Formula	Space group	Case	experiment	Functional	Remark	Result
ZrNbNi2	Pm, #6	[010] axis strained uniaxially by -2.4%	-	LDA	-	DOS near E_F (about ±0.2 eV) 1.110 states/eV per atom; avg. Fermi velocity v_F 2.024 10⁵ m/s
W2IrNi	Pmmm	-	-	r2SCAN	-	DOS near E_F (about ±0.2 eV) 0.650 states/eV per atom; avg. Fermi velocity v_F 4.069 10⁵ m/s
MoZrTiS6	-	nanosheet	-	PBE	-	DOS near E_F (about ±0.2 eV) 0.486 states/eV per atom; spin polarization near the Fermi level 34.85 %; largest atomic spin magnetic moment 1.083 Bohr magnetons
Ag3CuAu2Sn2	Pm, #6	-	-	r2SCAN	-	DOS near E_F (about ±0.2 eV) 0.262 states/eV per atom
zinc-blende SnGe	-	at a pressure of 4 GPa	-	PBEsol	doubtful	DOS near E_F (about ±0.2 eV) 0.024 states/eV per atom
B2 TiRu	-	at a pressure of 4.5 GPa	TiRu (Pm-3m) at ambient pressure: melting point = 2403 K	PBEsol	-	DOS near E_F (about ±0.2 eV) 0.253 states/eV per atom; avg. Fermi velocity v_F 7.509 10⁵ m/s; melting point 2688 K
Hf4PtZn	C2/m, #12	-	-	PBE+rVV10L	-	DOS near E_F (about ±0.2 eV) 0.620 states/eV per atom
PtNi	P-6m2, #187	-	Ni0.5Pt0.5 (alloy, Fm-3m): ordered moment = 0.28 μB (for Ni, magnetic diffuse neutron scattering)	LDA	-	DOS near E_F (about ±0.2 eV) 1.668 states/eV per atom; avg. Fermi velocity v_F 2.504 10⁵ m/s; spin polarization near the Fermi level -73.64 %; largest atomic spin magnetic moment 0.810 Bohr magnetons